DFT results

compound & space group & system & functional & remark & highest phonon wavenumber at q = 0 (without LO–TO splitting) [cm-1] & measured \\
\hline
cadmium telluride (CdTe) & - & - & DFT-PBE & without LO-TO splitting & 131 & highest zone-centre phonon 141 cm⁻¹ (Raman scattering) \\
A-type Lu2O3 & P-3m1 & -0.75% biaxial strain in the (0001) plane & DFT-PBEsol & without LO-TO splitting & 542 & unstrained Lu2O3 (Ia-3): highest zone-centre phonon 612 cm⁻¹ (Raman) \\